Q: What does rVV10 give for Zr3S4Se2 (P3m1)?
A: The cell volume per atom is 24.1 A^3/atom.

Q: What does PBEsol give for ordered Sn0.5Ge0.2Si0.3 (Imm2, No. 44)?
A: The lowest zone-center optical phonon frequency (negative if imaginary) is 29.63 cm^-1.

Q: What does optB88-vdW give for CaZnSi (C2/m)?
A: The calculated band gap is 0.00 eV.

Task: estimate the vdW-DF-cx result for Cu2Al3 (P-3m1) (remark: without LO-TO splitting).
Answer: highest Γ-point phonon frequency 356 cm^-1

Task: estimate the r2SCAN result for HgCd4SSe4 (R3m, No. 160) (at the lattice parameters of HgZn4SSe4).
Answer: lowest zone-center optical phonon frequency (negative if imaginary) -32.51 cm^-1

Task: estimate the PBEsol result for Mg2TiSnO6 (R3).
Answer: B_0 158 GPa

Task: estimate the MACE-MPA-0+D3(BJ) (machine-learned potential) result for SrCa5O6 (C2/m, No. 12).
Answer: arithmetic mean of the Voigt and Reuss shear moduli 76.64 GPa, Young's modulus E in the Hill approximation 186.6 GPa, ν_H 0.217, longitudinal acoustic velocity (polycrystalline average) 7.551 km s⁻¹, S-wave velocity of the polycrystalline material 4.540 km s⁻¹ and θ_D from the mean sound velocity 616.0 K

Q: What does PET-OMAD-S (machine-learned potential) give for Pb2SbBr (R-3m, No. 166)?
A: The cell volume per atom is 32.4 A^3/atom.

Task: estimate the r2SCAN result for Cs3RbAs4H4 (P1, No. 1) (external pressure of 2 GPa).
Answer: cell volume per atom 24.9 A^3/atom

Task: estimate the HSE12s result for YNb2Ge2 (I4/mmm, No. 139).
Answer: cell volume per atom 19.4 A^3/atom

Task: estimate the r2SCAN result for Mg3Zn2Se2Te3 (R3m, No. 160) (+2% isotropic strain within the (10-10) plane).
Answer: lowest zone-center optical phonon frequency (negative if imaginary) 29.15 cm^-1

Q: What does r2SCAN give for NbSi (Pnma)?
A: The cell volume per atom is 15.4 A^3/atom.

Task: estimate the r2SCAN result for magnesium sulfide (P42/mnm, No. 136) (+1% isotropic strain within the (110) plane).
Answer: lowest zone-center optical phonon frequency (negative if imaginary) 62.27 cm^-1, isotropic average of the lattice thermal conductivity tensor at room temperature 21.41 W/(m·K), κ_lat ⊥ c at room temperature 18.71 W/(m·K), lattice contribution to the c-axis thermal conductivity at room temperature 26.82 W/(m·K) and average lattice thermal conductivity of the isotopically pure crystal at room temperature 22.19 W/(m·K)

Experimentally, InS (Pnnm) has a volume of 23.29 Å³/atom (diffraction).
Q: What does rev-vdW-DF2 give for indium monosulfide (R-3m, No. 166)?
A: The cell volume per atom is 26.7 A^3/atom.

Q: What does r2SCAN-L give for PtNiAgAl3 (P4mm, No. 99)?
A: The cell volume per atom is 14.2 A^3/atom.

Q: What does HSE06 give for In4Pd4BiSb3 (P-43m, No. 215)?
A: The calculated band gap is 0.00 eV.

Q: What does HSEsol give for CrNi3 (Pm-3m, No. 221) (at the lattice parameters of CrIr3) (remark: doubtful: the cells may be in different spin or electronic states, so their differences needn't come from the stated change)?
A: The lowest zone-center optical phonon frequency (negative if imaginary) is 120.7 cm^-1.

Task: estimate the HSE06 result for LaOsSi3 (I4mm, No. 107) (-2% isotropic strain within the (001) plane).
Answer: calculated band gap 0.00 eV

Task: estimate the PBEsol result for HfZrCo2Zn (C2, No. 5).
Answer: cell volume per atom 15.1 A^3/atom

Task: estimate the PBEsol result for BaAgI5Br (P1) (remark: without LO-TO splitting).
Answer: highest Γ-point phonon frequency 166 cm^-1

Q: What does rVV10 give for Tl3TeI (C2/m, No. 12)?
A: The ΔH_f is -0.48 eV atom⁻¹.

Q: What does PET-MAD-S 1.6 (machine-learned potential) give for Sc2Ru3Ga (Cmmm) (remark: without LO-TO splitting)?
A: The highest Γ-point phonon frequency is 273 cm^-1.

Q: What does PBEsol give for HfTaAg (P4/nmm, No. 129)?
A: The DOS near E_F (about ±0.2 eV) is 0.819 states/eV per atom, the arithmetic mean of the Voigt and Reuss shear moduli is 62.29 GPa, the Young's modulus E in the Hill approximation is 164.3 GPa, the C11 is 206.8 GPa, the C12 is 116.6 GPa and the C13 is 126.4 GPa.

Task: estimate the PET-OMAD-S (machine-learned potential) result for PbAg2Se2 (P-3m1).
Answer: ΔH_f -0.23 eV atom⁻¹

Q: What does r2SCAN+rVV10 give for ordered TlI0.5Cl0.5 (Amm2, No. 38) (-0.5% isotropic strain within the (001) plane)?
A: The lowest zone-center optical phonon frequency (negative if imaginary) is 12.68 cm^-1.

Task: estimate the OFR2 result for BaSnSeTe (Pmm2, No. 25).
Answer: ΔH_f -1.14 eV atom⁻¹

Q: What does evGW0@r2SCAN give for KAgO2 (C2/c, No. 15)?
A: The calculated E_g^dir is 4.346 eV.

Task: estimate the r2SCAN result for V2Mn3Si (R-3m) (remark: doubtful).
Answer: ΔH_f -0.19 eV atom⁻¹

Task: estimate the AM05 result for Ba3Sr2N2S2 (Cm) (remark: doubtful: it includes the strain energy of another functional's geometry).
Answer: E_mix (ref. Sr5N2S2 and Ba5N2S2, both C2/m) 10.9 meV per atom

Q: What does r2SCAN give for YHf2B6 (P6/mmm, No. 191) (at the lattice parameters of ScHf2B6)?
A: The DOS near E_F (about ±0.2 eV) is 0.138 states/eV per atom.

Task: estimate the PET-OMAD-S (machine-learned potential) result for Ti3Rh (Pm-3n, No. 223) (remark: doubtful: the cell is unstable against strain in DFT).
Answer: arithmetic mean of the Voigt and Reuss shear moduli 36.55 GPa, Young's modulus E in the Hill approximation 100.9 GPa, C11 188.0 GPa, C12 117.3 GPa, C44 37.37 GPa and ν_H 0.381

Task: estimate the r2SCAN result for HfAl5 (Cmmm, No. 65).
Answer: longest Hf–neighbour distance in the first coordination sphere 2.921 Å